Simulation summary

With GGA-PBEsol, we obtain for NaInSe2 (space group P-3m1) (biaxially strained by -1% in the (0001) plane) a theoretical minimum direct band gap of 1.171 eV.

With HSE, we obtain for Ba2SrSeO6 (space group R-3) (fixed Ba2SrTeO6 cell) a theoretical minimum direct band gap of 3.897 eV.

Calculations on Mg2ZnCdTe4 (space group Pm) with HSE yield a theoretical minimum direct band gap of 2.382 eV.

With QSGW, we obtain for Sc2AlN3 (space group I4/mmm) (uniaxial strain ∥ [001]: +1.5%) a theoretical minimum direct band gap of 2.005 eV.

Calculations on InGaAs2 (space group R3m) with HSE yield a theoretical minimum direct band gap of 0.468 eV. As measured, Ga0.5In0.5As (alloy, F-43m) has a band gap of 0.75 eV.

With HSE, we obtain for Ca2LaTaO6 (space group R-3) a theoretical minimum direct band gap of 5.600 eV.

Calculations on ordered Sr2Cd0.5Hg0.5As2 (space group Cm) with GGA-PBEsol yield a theoretical minimum direct band gap of 0.269 eV.

Calculations on ordered Cd0.5Hg0.5Se (space group Pmn21) with HSE yield a theoretical minimum direct band gap of 0.636 eV.

Calculations on CuAuCdSnTe4 (space group I-4) with revPBE0 yield a theoretical minimum direct band gap of 0.985 eV.

With HISS, we obtain for Rb2OsO2F4 (space group C2/m) a theoretical minimum direct band gap of 4.197 eV.

Calculations on stannite Cu2ZnSiTe4 (space group I-42m) (-1.2% biaxial strain in the (100) plane) with GGA-PBEsol yield a theoretical minimum direct band gap of 0.233 eV. In the lab, unstrained Cu2ZnSiTe4 (stannite, I-42m) shows a band gap of 1.47 eV (300 K, direct).

Calculations on ordered AgIn0.5Ga0.5O2 (space group P-3m1) with mTASK yield a theoretical minimum direct band gap of 2.341 eV.

Calculations on wurtzite boron phosphide (uniaxial strain ∥ [0001]: -3.6%) with LDA yield a theoretical minimum direct band gap of 2.523 eV. In the lab, BP (F-43m) shows a smallest direct gap of 4.25 eV (film, photo- and electroreflectance).

Calculations on Cs2ZnSnCl6 (space group Fm-3m) with PBEsol+U yield a theoretical minimum direct band gap of 2.548 eV.

With HSE, we obtain for ordered In0.5Al0.5As0.5Sb0.5 (space group Pmm2) (biaxially strained by -1.2% in the (100) plane) a theoretical minimum direct band gap of 0.998 eV.

Calculations on K2H6GeO6 (space group R-3) with r2SCAN0 yield a theoretical minimum direct band gap of 7.357 eV.

With HSE, we obtain for zirconium(IV) sulfide (ZrS2) (space group Pbca) a theoretical minimum direct band gap of 1.827 eV.

With revTPSS, we obtain for KCu3S2 (space group P-3m1) a theoretical minimum direct band gap of 1.508 eV. When KCu3S2 (C2/m) is measured, the band gap is 1.46 eV (powder, UV-vis absorption).

With RS-DDH+SOC, we obtain for Hf3N2O3 (space group Cmcm) (fixed Ti3N2O3 cell) a theoretical minimum direct band gap of 4.928 eV.

Calculations on NaAlAsH (space group P63mc) (uniaxial strain ∥ [11-20]: +2%) with GW (G₀W₀@r2SCAN) yield a theoretical minimum direct band gap of 3.665 eV.

Calculations on Mg4BeSe2Te3 (space group Imm2) with HSE yield a theoretical minimum direct band gap of 2.804 eV.

Calculations on SrBaNI (space group P63mc) with HSE yield a theoretical minimum direct band gap of 2.599 eV.

With r2SCAN+rVV10+SOC, we obtain for WMo2Se2Te4 (space group P3m1) (+1% biaxial strain in the (0001) plane) a theoretical minimum direct band gap of 0.408 eV.

With TASK, we obtain for In2Ga2Se3Te (space group Cm) (-1% biaxial strain in the (100) plane) a theoretical minimum direct band gap of 1.777 eV.